Simulation summary

With DFT (PBEsol), we obtain for the K2S3(100) surface in Cmc2_1, no. 36 (14.3 Å film) a computed smallest direct gap of 1.291 eV.
Calculations on the (100) surface of InTaO4 in Cmmm (16.9 Å film) with hybrid DFT (HSE06) yield a computed smallest direct gap of 1.984 eV.
Calculations on the ordered In0.6Ga0.4P(100) surface in Imm2, no. 44 (8.0 Å film) with hybrid DFT (HSE06) yield a computed smallest direct gap of 1.917 eV.
With HSE12s, we obtain for LaO6SbZr in P312, no. 149 a computed smallest direct gap of 5.447 eV.
Calculations on the HI2K(100) surface in I4/mcm, no. 140 (7.9 Å film) with vdW-DF3-opt1 yield a computed smallest direct gap of 4.112 eV.
With hybrid DFT (HSE06), we obtain for the BaHfP2(11-20) surface in R-3m, no. 166 (7.8 Å film) a computed smallest direct gap of 0.880 eV.
Calculations on the ordered Hg0.6Zn0.4Te(010) surface in Imm2, no. 44 (11.2 Å film) with hybrid DFT (HSE06) yield a computed smallest direct gap of 1.528 eV.
With hybrid DFT (HSE06), we obtain for the Ba4OP2(110) surface in Cmce, no. 64 (6.5 Å film) a computed smallest direct gap of 1.277 eV.
Calculations on the HIOSr(11-20) surface in P6_3mc, no. 186 (6.3 Å film) with HISS yield a computed smallest direct gap of 5.169 eV.
Calculations on BiCa2MgSb in Cmc2_1, no. 36 with hybrid DFT (HSE06) yield a computed smallest direct gap of 1.170 eV.
With DFT (r2SCAN), we obtain for Ge2Sc2Se5 in Cm, no. 8 a computed smallest direct gap of 1.540 eV.
Calculations on a slab cut parallel to the (11-20) plane of As2AuCs3K2 (about 9 Å thick (on the ordered crystal's own axes)) with hybrid DFT (HSE06) yield a computed smallest direct gap of 0.616 eV.
Calculations on the (11-20) surface of HgZn2S2Se in R3m (9.8 Å film) with HISS yield a computed smallest direct gap of 2.446 eV.
Calculations on the AgF2Na(100) surface in C2/m, no. 12 (5.4 Å film) with DFT-LDA yield a computed smallest direct gap of 2.717 eV.
With SCAN+rVV10, we obtain for a nanosheet of Sb2SeTe2 in C2/m, no. 12 (2 layers) a computed smallest direct gap of 0.479 eV. Experiment gives bulk Sb2SeTe2 (alloy, R-3m) a band gap of 0.24 eV (300 K, infrared transmission).
With HISS, we obtain for the Cd3Se2Te(010) surface in Imm2, no. 44 (6.6 Å film) a computed smallest direct gap of 2.328 eV.
Calculations on ordered Hg0.2Zn0.8Te in I-4m2, no. 119 with hybrid DFT (HSE06) yield a computed smallest direct gap of 1.534 eV.
Calculations on the (110) surface of Tl2Cu2SnSe4 in Fmm2 (16.0 Å film) with SOGGA (remark: doubtful: the cells may differ in a second way, such as a distortion that only some of them made, so their differences needn't come from the stated change) yield a computed smallest direct gap of 0.666 eV.
With optB88-vdW, we obtain for the (110) surface of BaHfSe3 in Cmcm (10.0 Å film) a computed smallest direct gap of 1.493 eV.
Calculations on the CoH6Rb3(110) surface in Fm-3m, no. 225 (11.9 Å film) with HISS+SOC yield a computed smallest direct gap of 3.644 eV.
Calculations on the Li4O5U(110) surface in I4/m, no. 87 (9.5 Å film) with DFT (PBEsol) yield a computed smallest direct gap of 2.212 eV.
Calculations on ordered Sn0.5Ge0.25Si0.25 in I-42d, no. 122 with DFT (r2SCAN) yield a computed smallest direct gap of 0.307 eV.
With HISS, we obtain for AuBiO2 in P2_1/m, no. 11 a computed smallest direct gap of 2.808 eV.
Calculations on the CuS3SrY(010) surface in P2_1/m, no. 11 (3.9 Å film) with HISS yield a computed smallest direct gap of 3.357 eV.
Calculations on the Ge2SiSn3(100) surface in I-4m2, no. 119 (8.6 Å film, hydrogen-capped) with DFT-LDA yield a computed smallest direct gap of 0.897 eV.
Calculations on a nanosheet of HfPtS4 in C2/m, no. 12 (1 layer) with HSE06+D3(BJ) yield a computed smallest direct gap of 2.257 eV.
Calculations on Nb3TeCl7 in P-3m1 with HISS yield a computed smallest direct gap of 1.977 eV and a hole mass (harmonic mean over directions) of 2.571 m_e.
Calculations on CdMgTe4Zn2 in R3m, no. 160 with hybrid DFT (HSE06) yield a computed smallest direct gap of 1.811 eV.
With DFT-LDA, we obtain for a nanosheet of I2PdSe6 in P-1, no. 2 (2 layers) a computed smallest direct gap of 0.916 eV.
Calculations on the AgBaI3(001) surface in C2/m, no. 12 (20.3 Å film) with rMS-RPBEl yield a computed smallest direct gap of 3.081 eV.
Calculations on a slab cut parallel to the (010) plane of BBrMg2N2 (about 10 Å thick, with Ga for the outermost B) with vdW-DF3-opt2 yield a computed smallest direct gap of 1.814 eV.
Calculations on the (11-20) surface of Al2AsSb in P3m1 (10.4 Å film) with hybrid DFT (HSE06) yield a computed smallest direct gap of 1.856 eV.